DFT results

scandium gallium yttrium nitride (ScGa2YN4) (space group Pmm2, No. 25) was studied in GGA-PBEsol, where its lowest optical phonon at the zone centre (negative if imaginary) equals 107.3 cm⁻¹, its mean electronic relative permittivity equals 6.884, its onset of strong absorption (10 per μm) equals 3.057 eV, its reflectance at 589 nm equals 24.70 %, its refractive index at 589 nm equals 2.976 and its extinction coefficient at 589 nm equals 0.021. manganese iridium rhodium selenide (Mn3IrRhSe8) (space group Cm, No. 8) was studied in LDA (remark: not the ground state), where its computed band gap equals 0.00 eV. neon (space group Im-3m, No. 229) was studied in GLLB-SC, where its computed smallest direct gap equals 21.70 eV. When Ne (solid, Fm-3m) is measured, the band gap is 21.4 eV (between occupied and unoccupied single-particle bands). Within PBEsol+DMFT, cobalt titanium fluoride (CoTiF6) (space group Fm-3m, No. 225) is found to have a largest lasting moment of a d shell in the paramagnet of 2.902 μB and a largest instantaneous moment of a d shell of 2.920 μB. Within SG4, palladium germanide (PdGe2) (space group Cmce, No. 64) (+4.5% axial strain in the [001] direction) is found to have a density of states within about 0.4 eV of the Fermi level of 0.375 states/eV per atom. Sr2PdLi (space group P4/mmm) was studied in vdW-DF2, where its lowest optical phonon at the zone centre (negative if imaginary) equals 57.13 cm⁻¹. Cs2SnCl5Br (space group I4mm, No. 107) was studied in r²SCAN, where its elastic constant C33 equals 17.73 GPa, its elastic constant C44 equals 8.18 GPa, its Poisson's ratio (Hill average) equals 0.266, its longitudinal speed of sound in a polycrystal equals 2.392 km/s, its transverse speed of sound in a polycrystal equals 1.352 km/s and its elastic Debye temperature equals 139.9 K. Heusler NbCo2Al (space group Fm-3m, No. 225) was studied in GAM, where its volume equals 13.2 Å³/atom. SiBi4Te7 (space group P-3m1, No. 164) was studied in r²SCAN+rVV10, where its formation energy equals -0.17 eV/atom. Within r²SCAN, intermetallic Zr2TaMn3 (space group P4/mmm, No. 123) is found to have a magnetic moment of 0.89 μB/atom. intermetallic CrCo4Ga3 (space group P4/mmm, No. 123) (at p = 16 GPa) was studied in GGA-PBEsol, where its lattice constant a equals 2.779 Å, its lattice constant c equals 11.04 Å, its density equals 9.672 g/cm³, its mean distance to the nearest neighbour equals 2.395 Å, its shortest distance from Cr to its first shell of neighbours equals 2.373 Å and its longest distance from Cr to its first shell of neighbours equals 2.373 Å. Within HSE06+BSE, magnesium telluride (space group P42/mnm, No. 136) (-0.5% axial strain in the [100] direction) is found to have a median energy of the optical transitions of 4.383 eV. Within r²SCAN, Pt2PdNiSi4 (space group Pm) is found to have a lattice constant a of 5.456 Å, a lattice constant b of 3.518 Å, a lattice constant c of 5.941 Å, a density of 9.724 g/cm³, a mean distance to the nearest neighbour of 2.374 Å and a β of the conventional cell of 90.06 °. intermetallic PdPt4 (space group C2/m, No. 12) (+1% axial strain in the [010] direction) was studied in GGA-PBEsol, where its volume equals 14.9 Å³/atom. Ti2AuNiCu2In2 (space group P-4m2, No. 115) was studied in r²SCAN+rVV10, where its density of states within about 0.2 eV of the Fermi level equals 0.300 states/eV per atom. Within r²SCAN, ytterbium gallium phosphide (YbGa2P2) (space group P-3m1, No. 164) is found to have a lowest optical phonon at the zone centre (negative if imaginary) of 87.09 cm⁻¹. intermetallic Ta2MoRe (space group Fm-3m, No. 225) was studied in r²SCAN, where its density of states within about 0.2 eV of the Fermi level equals 0.463 states/eV per atom, its mean Fermi velocity equals 7.205 10⁵ m/s, its shear modulus (Hill average) equals 122.5 GPa, its Young's modulus (Hill average) equals 319.6 GPa, its elastic constant C11 equals 477.9 GPa and its elastic constant C12 equals 170.2 GPa. LiNbO3-type TiMnO3 (at p = 2.5 GPa) was studied in LDA+U, where its magnetic moment equals 0.00 μB/atom. iron cobalt silicide (Fe3Co4Si) (space group P4/mmm, No. 123) was studied in MS-PBEl, where its computed band gap equals 0.00 eV. yttrium aluminum nitride (Y4Al3N7) (space group R3m, No. 160) was studied in HSE, where its density equals 5.378 g/cm³, its mean distance to the nearest neighbour equals 2.252 Å, its lattice constant a equals 3.230 Å, its lattice constant c equals 54.81 Å and its mean distance from the Y site to its 6 nearest neighbours equals 2.358 Å. Within r²SCAN+D4, C7H5NS5 (space group P-1, No. 2) is found to have a computed smallest direct gap of 1.317 eV. Within GGA-PBEsol, intermetallic Rh2CoIn (space group I4/mmm, No. 139) is found to have a density of 11.02 g/cm³, a mean distance to the nearest neighbour of 2.681 Å, a lattice constant a of 4.011 Å, a lattice constant c of 7.115 Å and a mean distance from the In site to its 12 nearest neighbours of 2.732 Å. Within GGA-PBEsol, cobalt nickel indium antimonide (CoNiInSb) (space group Pmma, No. 51) is found to have a longitudinal speed of sound in a polycrystal of 4.667 km/s, a transverse speed of sound in a polycrystal of 2.357 km/s and an elastic Debye temperature of 307.6 K. magnesium tantalum oxide (Mg2Ta2O7) (space group C2/m, No. 12) (-1.5% [100] uniaxial strain, lateral dimensions fixed) was studied in PET-MAD-S 1.6 (machine-learned potential), where its energy relative to the unstrained cell equals 2.469 meV/atom and its uniaxial stress, positive in tension equals -3.958 GPa. Mo3Se2Te4 (space group P-6m2, No. 187) was studied in r²SCAN+rVV10, where its computed smallest direct gap equals 0.410 eV. titanium iridium germanide (TiIrGe) (space group P-62m, No. 189) was studied in HSE, where its lowest optical phonon at the zone centre (negative if imaginary) equals -73.19 cm⁻¹. Within PBEsol+DMFT, manganese aluminum tin oxide (MnAl2SnO6) (space group R3, No. 146) is found to have a largest lasting moment of a d shell in the paramagnet of 4.849 μB and a largest instantaneous moment of a d shell of 4.864 μB. C4H9Cl2F3O3PTeSb (space group P21/c) was studied in rVV10, where its bulk modulus equals 16 GPa. Within GGA-PBEsol, calcium iron silver silicide (CaFeAgSi2) (space group I-4m2, No. 119) (remark: not the ground state) is found to have a density of 5.120 g/cm³, a mean distance to the nearest neighbour of 2.559 Å, a lattice constant a of 4.098 Å, a lattice constant c of 10.04 Å and a mean distance from the Ag site to its 4 nearest neighbours of 2.433 Å. Within PET-OMAD-S (machine-learned potential), ZnIn3AsSe4 (space group P1) (P1 order with 39% unlike pairs) is found to have a formation energy of -0.47 eV/atom. Within LDA, cobalt (space group Im-3m, No. 229) is found to have a volume of 10.3 Å³/atom. When Co (Fm-3m) is measured, the volume is 11.13 Å³/atom (291 K, diffraction). Within r²SCAN, La6TiNbBi10 (space group P-31m) (-0.5% biaxial strain in the (0001) plane) is found to have a lattice constant a of 9.786 Å, a lattice constant c of 6.494 Å, a density of 9.447 g/cm³, a mean distance to the nearest neighbour of 3.131 Å, a shortest distance from Bi to its first shell of neighbours of 2.953 Å and a longest distance from Bi to its first shell of neighbours of 3.578 Å.